DFT results

Within DFT-PBEsol, HfTi4N5 (space group Immm) is found to have a N(E) within ~0.2 eV of E<sub>F</sub> of 0.393 states/eV per atom.
Within DFT-PBE, B2 RuAl is found to have a N(E) within ~0.2 eV of E<sub>F</sub> of 0.786 states/eV per atom and an average Fermi velocity of 5.606 10⁵ m/s.
NbTaCN (space group P4/mmm, no. 123) (+2.4% biaxial strain parallel to (001), zero out-of-plane strain) was studied in DFT-PBE, where its N(E) within ~0.2 eV of E<sub>F</sub> equals 0.430 states/eV per atom, its average Fermi velocity equals 8.280 10⁵ m/s, its strain energy equals 29.55 meV/atom and its half-trace of the in-plane stress tensor (compression negative) equals 17.25 GPa.
Within r2SCAN+D3(BJ), Sb<sub>2</sub>Te<sub>3</sub> (space group C2/c, no. 15) is found to have a N(E) within ~0.2 eV of E<sub>F</sub> of 0.299 states/eV per atom and an energy per atom referenced to the Pnma structure of 105.0 meV/atom.
AlAg (space group P3m1, no. 156) was studied in DFT-PBEsol, where its N(E) within ~0.2 eV of E<sub>F</sub> equals 0.279 states/eV per atom, its average Fermi velocity equals 8.023 10⁵ m/s, its direction-averaged ω<sub>p</sub> equals 6.852 eV, its ħω_p,ab equals 7.035 eV, its Drude plasma energy ħω_p along the c axis equals 6.471 eV and its ρ<sub>0λ</sub> averaged over transport directions equals 11.06 10⁻¹⁶ Ω m².
Within DFT-PBE, Sn<sub>3</sub>Sb<sub>2</sub> (space group Pn-3m, no. 224) (remark: doubtful: the k-mesh, or the interpolation on it, may be too coarse) is found to have a N(E) within ~0.2 eV of E<sub>F</sub> of 0.312 states/eV per atom.
bcc In was studied in rSCAN, where its N(E) within ~0.2 eV of E<sub>F</sub> equals 0.443 states/eV per atom and its average Fermi velocity equals 15.95 10⁵ m/s.
VWGe2Si2 (space group P4/mmm) (-1% biaxial strain in the (001) plane) was studied in DFT (LDA), where its N(E) within ~0.2 eV of E<sub>F</sub> equals 0.346 states/eV per atom.
Within PW91, Al<sub>5</sub>Rh (space group Amm2, no. 38) (uniaxial [010] strain of +3%) is found to have a N(E) within ~0.2 eV of E<sub>F</sub> of 0.394 states/eV per atom.
HFeSe<sub>2</sub> (space group Cmcm, no. 63) was studied in DFT-PBEsol, where its N(E) within ~0.2 eV of E<sub>F</sub> equals 0.718 states/eV per atom, its spin polarisation in the vicinity of the Fermi level equals -20.26 % and its maximum local spin moment equals 0.543 Bohr magnetons.
Within DFT-PBE, CuNiRu (space group Fmm2, no. 42) (at 15 GPa) is found to have a N(E) within ~0.2 eV of E<sub>F</sub> of 1.296 states/eV per atom and an average Fermi velocity of 2.820 10⁵ m/s.
Within DFT (r2SCAN), Ni<sub>3</sub>PtGe<sub>2</sub>Si<sub>2</sub> (space group Pm, no. 6) (at 6 GPa) is found to have a N(E) within ~0.2 eV of E<sub>F</sub> of 0.291 states/eV per atom.
VTaSe<sub>5</sub> (space group I4mm, no. 107) was studied in DFT-PBEsol, where its N(E) within ~0.2 eV of E<sub>F</sub> equals 0.662 states/eV per atom, its spin polarisation in the vicinity of the Fermi level equals 2.62 % and its maximum local spin moment equals 0.086 Bohr magnetons.
α-W was studied in r2SCAN+rVV10, where its N(E) within ~0.2 eV of E<sub>F</sub> equals 0.386 states/eV per atom, its average Fermi velocity equals 8.620 10⁵ m/s, its Voigt–Reuss–Hill shear modulus equals 162.5 GPa, its polycrystalline Young's modulus (Hill) equals 419.6 GPa, its single-crystal elastic constant C11 equals 579.3 GPa and its single-crystal elastic constant C12 equals 213.0 GPa. In experiments on it, the shear modulus is 163.7 GPa (single crystal, 0 K, Hill average of ultrasonic pulse-echo single-crystal constants), the Young's modulus is 411 GPa (bcc), the C11 is 523 GPa (cubic, single crystal, 298 K, adiabatic) and the C12 is 204 GPa (bcc, 298 K).
Within DFT-PBE, ordered Hf<sub>0.5</sub>Ti<sub>0.5</sub>N (space group P4/mmm, no. 123) is found to have a N(E) within ~0.2 eV of E<sub>F</sub> of 0.413 states/eV per atom, an average Fermi velocity of 7.334 10⁵ m/s, a Voigt–Reuss–Hill shear modulus of 169.4 GPa, a polycrystalline Young's modulus (Hill) of 419.3 GPa, a single-crystal elastic constant C11 of 488.4 GPa and a single-crystal elastic constant C12 of 186.0 GPa.
Co4HfTaSi4 (space group Cmmm) (on the lattice of Co4HfZrSi4) was studied in RPBE, where its N(E) within ~0.2 eV of E<sub>F</sub> equals 0.586 states/eV per atom.
Within DFT (r2SCAN), ordered Sn<sub>0.5</sub>Si<sub>0.125</sub>Ge<sub>0.375</sub> (space group Cm, no. 8) (biaxial ε<sub>∥</sub> = +3%, (001) plane) is found to have a N(E) within ~0.2 eV of E<sub>F</sub> of 0.077 states/eV per atom, a strain energy of 16.14 meV/atom and a half-trace of the in-plane stress tensor (compression negative) of 2.912 GPa.
Within DFT (LDA), Fe2Co2Pd3 (space group I4mm) is found to have a N(E) within ~0.2 eV of E<sub>F</sub> of 0.931 states/eV per atom, a spin polarisation in the vicinity of the Fermi level of -66.72 % and a maximum local spin moment of 2.882 Bohr magnetons.
AlAg<sub>2</sub>Li (space group Fm-3m, no. 225) (using the LiAg<sub>2</sub>In cell parameters) was studied in PBEsol+SOC, where its N(E) within ~0.2 eV of E<sub>F</sub> equals 0.293 states/eV per atom and its average Fermi velocity equals 11.58 10⁵ m/s.
ordered Cr<sub>2</sub>Ga<sub>0.5</sub>Al<sub>0.5</sub>C (space group P-6m2, no. 187) was studied in WC, where its N(E) within ~0.2 eV of E<sub>F</sub> equals 0.847 states/eV per atom.
InAs (space group C2/m, no. 12) was studied in DFT-PBEsol, where its N(E) within ~0.2 eV of E<sub>F</sub> equals 0.517 states/eV per atom and its average Fermi velocity equals 10.62 10⁵ m/s.
Within DFT-PBEsol, SnInAu<sub>4</sub> (space group R3, no. 146) is found to have a N(E) within ~0.2 eV of E<sub>F</sub> of 0.298 states/eV per atom.
Within DFT-PBE, IrTiSi<sub>2</sub> (space group P2<sub>1</sub>/m, no. 11) (uniaxial [001] strain of +0.75%) is found to have a N(E) within ~0.2 eV of E<sub>F</sub> of 0.544 states/eV per atom.
Pb3Si (space group R3m) was studied in optB88-vdW, where its N(E) within ~0.2 eV of E<sub>F</sub> equals 0.271 states/eV per atom.